DFT results

With r2SCAN+D3(BJ), we obtain for rock-salt CdSe (+2% biaxial strain in the (001) plane) an electronic density of states near the Fermi level (within about 0.2 eV) of 0.170 states/eV per atom, a Fermi-surface average of v<sub>F</sub> of 3.110 10⁵ m/s, a strain-induced change in total energy of 6.713 meV/atom and a direction-averaged in-plane stress σ<sub>ip</sub> (positive for tension) of 2.490 GPa.
Calculations on Ga<sub>7</sub>PSb<sub>6</sub> [I-4m2, no. 119] with r2SCAN+SOC yield an atomic volume of 27 Å³/atom.
Calculations on CdPb<sub>2</sub>SnTe<sub>4</sub> [R3m, no. 160] with DFT-PBEsol yield a G<sub>VRH</sub> of 19.35 GPa, a polycrystalline Young's modulus (Hill) of 51.19 GPa, an elastic stiffness coefficient c<sub>11</sub> of 74.22 GPa, an elastic stiffness coefficient c<sub>12</sub> of 33.42 GPa, an elastic stiffness coefficient c<sub>13</sub> of 38.20 GPa and an elastic stiffness coefficient c<sub>33</sub> of 65.18 GPa.
As measured, B4V3 (Immm) has a formation enthalpy of -486.6 kJ/mol (298 K). With PET-OMAD-S (machine-learned potential), we obtain for B<sub>4</sub>V<sub>3</sub> [Immm, no. 71] a ΔH<sub>f</sub> of -0.9 eV atom⁻¹.
With DFT-HSE06, we obtain for ordered AgBr<sub>0.2</sub>I<sub>0.8</sub> [I4/mmm, no. 139] (+1% biaxial strain in the (110) plane) a calculated E<sub>g</sub> of 1.8 eV.
With r2SCAN+D3(BJ), we obtain for Pd<sub>3</sub>S<sub>5</sub>Te [Cm, no. 8] a mean separation ⟨d⟩ between palladium and its 6 closest neighbors of 2.465 angstrom.
With r2SCAN+SOC, we obtain for Ag<sub>2</sub>SbTi [P4/mmm, no. 123] a ΔH<sub>f</sub> of -0.1 eV atom⁻¹.
With PET-MAD-S 1.6 (machine-learned potential), we obtain for MgCuGaSe3 [Cm] a compression modulus of 57 GPa.
With DFT-PBEsol, we obtain for BrCuI<sub>5</sub>Na<sub>2</sub>Y [P1, no. 1] a ΔH<sub>f</sub> of -1.3 eV atom⁻¹.
In the lab, unstrained MoSe2 (P63/mmc) shows a thermal conductivity of 2.5 W/(m K) (along c, 295 K, time-domain thermoreflectance) and a thermal conductivity of 30 W/(m K) (in the basal plane, 295 K, frequency-domain magneto-optical Kerr effect). With rev-vdW-DF2, we obtain for 3R-MoSe<sub>2</sub> (-2.4% uniaxial strain along [0001]) a lowest ω<sub>opt</sub>(Γ) (< 0 if imaginary) of 166.6 cm^-1, an average κ<sub>L</sub> at 300 K of 28.03 W/(m K), a lattice thermal conductivity perpendicular to the c axis at 300 K of 39.60 W/(m K), a lattice thermal conductivity κ<sub>L</sub> along c at 300 K of 4.894 W/(m K) and a mean phonon thermal conductivity κ<sub>ph</sub> at 300 K, excluding phonon-isotope scattering of 30.66 W/(m K).
With DFT-r2SCAN, we obtain for Ga<sub>2</sub>PTi<sub>6</sub> [P-62m, no. 189] a calculated E<sub>g</sub> of 0.0 eV.
With DFT-HSE06, we obtain for GeO<sub>6</sub>Sc<sub>2</sub>Zn [R3, no. 146] a calculated E<sub>g</sub>^dir of 5.328 eV.
With DFT-HSE06, we obtain for Ba<sub>2</sub>LaNbO<sub>6</sub> [I4/m, no. 87] (-0.8% uniaxial strain along [100]) a lowest ω<sub>opt</sub>(Γ) (< 0 if imaginary) of -54.68 cm^-1.
Calculations on Ba<sub>2</sub>MgOSr [P4/mmm, no. 123] with LAK yield an atomic volume of 35 Å³/atom.
With DFT-HSE06, we obtain for PdCdAu2 [F222] an atomic volume of 17 Å³/atom.
Calculations on Nb8Ni3Ru [C2/m] (-1% biaxial strain in the (001) plane) with DFT-r2SCAN yield a length of lattice vector a of 8.387 angstrom, a unit cell dimension b of 7.204 angstrom, a unit-cell edge length c of 6.553 angstrom, a ρ<sub>calc</sub> of 9.045 g/cm³, a nearest-neighbor distance averaged over all atoms of 2.618 angstrom and a minimum first-shell distance around Ni of 2.615 angstrom.